Simulation summary

compound	space group	system	functional	remark	calculated lowest direct band-gap energy E_dir [eV]	measured
pyrite iron disulfide	Pa-3	-	GGA-PBE	-	0.382	-
CaBe2As2	P-3m1	-	r²SCAN	-	1.742	-
Si2GeN4	P2_1/m	uniaxial strain ε = -1% along [010]	PBE+D3(BJ)	-	3.842	-
Rh2O3(II)-type gallium oxide	-	-1.2% (001) biaxial strain	GGA-PBEsol	-	2.680	unstrained Ga2O3 (β, C2/m): smallest direct gap 4.9 eV (ARPES)
InGaPAs	Pmm2	ε_biax = +1.5% in the (001) plane, all other strains zero	MS2	-	0.326	-
Sr2HfZrO6	Amm2	-	GGA-PBE	-	3.940	-
LiBiO2	R-3m	-	r²SCAN	-	1.821	-
InTaS2Se2	Pm	+1% biaxial strain in the (100) plane	DFT-LDA	doubtful: the gap is so narrow that the bands may be crossed or inverted	0.364	-
LaYAl2O6	I-42m	+2.4% [110] uniaxial strain, lateral dimensions fixed	GGA-PBEsol	-	3.655	-
Zn2HfPbO6	R3	-	HSE06@PBE	-	3.094	-
GaAlN2	P3m1	-	GLLB-SC	-	4.160	-
In5PAs4	Cm	ε_biax = -4.5% in the (001) plane, all other strains zero	r²SCAN	-	0.629	-
SnCdO2	P4mm	-	DFT-LDA	-	0.925	-
MgZnO2	P3m1	at p = 7.5 GPa	PBE+D3(BJ)	-	1.617	MgZnO2 (alloy, P63mc): band gap 4.5 eV (film)
SnSSe	R3m	uniaxial strain ε = +0.8% along [1-100]	PBE0@PBE	-	1.950	-
InAlPSb	Pmm2	uniaxial strain ε = +0.75% along [100]	HSE06@PBE	-	0.911	-
W4SSe7	Pm	-	HSE06@PBE	-	1.487	-
In2AlAs3	P3m1	-	rSCAN	-	0.460	-
InGaO3	R-3	-	RPBE	-	1.716	InGaO3 (β-Ga2O3 type, C2/m): band gap 3.3 eV (approximate)
Ga3PAs2	Cm	+2% [010] uniaxial strain, lateral dimensions fixed	GGA-PBE	-	0.381	-
CaPbC2O6	R-3	-	PBE0@PBE	-	6.683	-
hexagonal yttrium oxide	P-3m1	-	GW (G₀W₀@PBE)	-	5.800	Y2O3 (Ia-3): band gap 5.6 eV (approximate value)
2H-YCuO2	-	at p = 12 GPa	HSE	-	4.272	-
In3AlP3As	P3m1	uniaxial strain ε = +0.75% along [0001]	HSE	-	1.332	-